[rSCAN] CsK3F4 in Pm-3m, No. 221 (remark: doubtful: it includes the strain energy of another functional's geometry): ΔHf = -2.8 eV/atom
[PET-OMAD-S+D3(BJ) (machine-learned potential)] molybdenum dioxide (MoO2) in P63/mmc, No. 194: mean atomic volume = 11 Å³/atom; vs observed: MoO2 (P21/c): volume 10.96 Å³/atom (diffraction)
[PET-OMat-S (machine-learned potential)] MnFe2Co3P3 in Amm2, No. 38: ΔHf = -0.6 eV/atom
[PBEsol] indium bismuthide (InBi) in P63/mmc, No. 194, (10-10)-oriented surface, thickness t = 14.4 Å: surface energy per unit area = 0.3 J m-2